Computed values

compound & space group & case & experiment & functional & result \\
\hline
Co2Pt5Ni5 & C2/m & Ag substituting for Pt (next to 8 Ni and 4 Pt), 1 in 15 & - & r2SCAN & density of states within about 0.4 eV of the Fermi level 0.928 states/eV per atom; spin polarisation near the Fermi level -63.31 %; net spin moment of the cell 29.84 μB; largest spin moment on one atom 2.165 μB \\
Y4C5 & Pbam & - & - & SOGGA & density of states within about 0.4 eV of the Fermi level 0.363 states/eV per atom \\
Ga1 Pt6 Y1 & P4/mmm, #123 & platinum-site palladium (next to 2 Ga, 8 Pt and 2 Y), substituted fraction x = 1/24 & - & HISS & density of states within about 0.4 eV of the Fermi level 0.458 states/eV per atom \\
Ir2 Ti3 Zn3 & P$\bar{6}$2m, #189 & neutral zinc-on-titanium antisite defect, 24 atoms/cell & - & HSE06 & density of states within about 0.4 eV of the Fermi level 0.453 states/eV per atom \\
Bi3 Se4 & R$\bar{3}$m, #166 & - & - & r2SCAN+D3(BJ) & density of states within about 0.4 eV of the Fermi level 0.373 states/eV per atom \\
Al3 La2 Pt4 Sn1 & P$\bar{4}$m2, #115 & - & - & PBEsol & density of states within about 0.4 eV of the Fermi level 0.593 states/eV per atom \\
La5 Si2 Te1 & Fmmm, #69 & neutral lanthanum vacancy (site 2 of 3), 32 atoms/cell & - & HSE06 & density of states within about 0.4 eV of the Fermi level 0.818 states/eV per atom \\
Ba3 Ga1 Zn3 & P$\bar{1}$, #2 & barium-site strontium (7-fold site), substituted fraction x = 1/12 & - & r2SCAN & density of states within about 0.4 eV of the Fermi level 0.777 states/eV per atom \\
D019 Fe$_3$Ga & - & - & Fe3Ga (Fm-3m): ordered moment 2.5 μB (for Fe) & PBEsol & density of states within about 0.4 eV of the Fermi level 0.828 states/eV per atom; spin polarisation near the Fermi level -1.32 %; largest spin moment on one atom 2.166 μB \\
HfNbMo2N4 & P3m1 & neutral Nb-on-Hf antisite, 32-atom cell & - & r2SCAN+SOC & density of states within about 0.4 eV of the Fermi level 0.475 states/eV per atom \\
Se4 Ti5 & I4/m, #87 & titanium-site lanthanum (7-fold site), 10% La-doped & - & HSE06 & density of states within about 0.4 eV of the Fermi level 0.464 states/eV per atom \\
L12 TiPt3 & Pm-3m & Gd substituting for Ti, 1 in 8 & - & HSE06 & density of states within about 0.4 eV of the Fermi level 0.206 states/eV per atom; spin polarisation near the Fermi level 1.47 %; net spin moment of the cell 6.985 μB; largest spin moment on one atom 7.008 μB \\
Ba3Nb2TiO9 & P-3m1 & neutral Ti-on-Nb antisite, 30-atom cell & - & r2SCAN & density of states within about 0.4 eV of the Fermi level 0.242 states/eV per atom \\
Ge3 Hf3 V2 & P6$_3$/mcm, #193 & hafnium-site tantalum, substituted fraction x = 1/12 & - & HSE12s & density of states within about 0.4 eV of the Fermi level 0.388 states/eV per atom \\
AlB2-type MnB2 & P6/mmm & Y substituting for Mn, 1 in 8 & - & PBEsol+SOC & density of states within about 0.4 eV of the Fermi level 0.361 states/eV per atom; net spin moment of the cell 2.19 μB; largest spin moment on one atom 2.655 μB; largest orbital moment on one atom, in size 0.007 μB \\
Co2 Ni4 Ta1 Ti1 & Pmm2, #25 & - & - & BEEF-vdW & density of states within about 0.4 eV of the Fermi level 0.905 states/eV per atom; spin polarisation near the Fermi level -37.76 %; largest spin moment on one atom 1.133 μB \\